Computed values

Formula	Space group	Theory	Modulus of elasticity in shear [GPa]	Modulus of elasticity [GPa]	Poisson's coefficient ν	D_calc [g/cc]	B [GPa]	Universal elastic anisotropy index	measured
Li₂Tm₃Ge₃	#63	r2SCAN	50.7	121	0.20	7.66	62.8	1.0	-
C₈H₁₆N₂O₃	#2	r2SCAN+rVV10	6.0	16.0	0.34	1.37	14.9	4.2	-
europia (Eu₂O₃)	#12	r2SCAN	53.6	140	0.31	7.99	115	1.3	shear modulus 58.4 GPa (polycrystal, sonic resonance), Young's modulus 147.7 GPa (polycrystal, sonic resonance), Poisson's ratio 0.26 (polycrystal, 94% dense, sonic resonance), density 7.951 g/cm³ (B-type, monoclinic, theoretical (fully dense)), bulk modulus 140 GPa (powder, pressure-volume equation of state)
MnNb₃O₆	#12	r2SCAN+U	83.7	220	0.31	6.03	193	0.63	-
BaRhIrAs₂	#119	r2SCAN	46.3	119	0.28	9.02	86.9	0.79	-
TaP₂O₇	#4	r2SCAN	34.1	87.2	0.28	4.21	48.1	5.6	-
Y₅Mg₄Hf	#123	r2SCAN	27.0	68.0	0.26	4.34	47.0	3.3	-
MgPd2Si2	Fmmm	r2SCAN	21.9	62.1	0.42	5.96	119	1.2	-
TiTa₆Nb₂	#164	r2SCAN	49.9	137	0.38	13.6	185	0.09	-
Nb₄ZnC₂As	#187	r2SCAN	114	284	0.24	7.70	181	0.18	-
C₁₃H₁₃FN₂OS	#2	r2SCAN+rVV10	5.5	14.0	0.27	1.37	10.0	1.9	-
LaYPd₄Al₂	#187	r2SCAN	35.6	95.4	0.34	7.44	98.1	0.19	-
Zn(AsF₆)F	#74	r2SCAN	13.9	33.3	0.20	3.58	9.0	6.5	-
SrBi2B4O10	P-1	r2SCAN	34.4	86.4	0.26	5.61	52.1	2.3	-
AgRhS₂	#160	r2SCAN	28.3	77.3	0.37	6.28	97.5	0.95	-
LaRh₂Al₅	#71	r2SCAN	46.4	120	0.30	5.45	96.0	0.31	-
Ti₂MnFeIr₂Al₂	#115	r2SCAN	77.4	200	0.30	9.61	163	2.5	-
BiIrF₈	#11	r2SCAN+rVV10	13.0	34.7	0.33	6.42	32.8	0.55	-
Hf₂FeZn	#123	r2SCAN	60.4	156	0.30	11.8	128	0.05	-
NbO2	C2	r2SCAN	66.2	173	0.31	5.36	146	0.61	NbO2 (I41/a): density 5.9 g/cm³ (single crystal, 293 K); NbO2 (tetragonal, I41/a): shear modulus 97.7 GPa (298 K, Hill average from single-crystal constants, ultrasonic pulse), Poisson's ratio 0.318 (298 K, Hill average from single-crystal constants, ultrasonic pulse), bulk modulus 235.42 GPa (296 K, adiabatic, Hill average from single-crystal constants, ultrasonic pulse)
CoNi₂PtN	#123	r2SCAN	90.0	240	0.33	11.8	237	0.24	-
Sr₂IrPt₃Ga₄	#115	r2SCAN	38.1	103	0.35	10.5	112	0.16	-
Y₂RhZn₂	#15	r2SCAN	18.2	50.5	0.39	6.67	72.7	3.0	-
Y₂MnNi₃Ga₄	#115	r2SCAN	35.9	96.9	0.35	6.90	109	0.83	-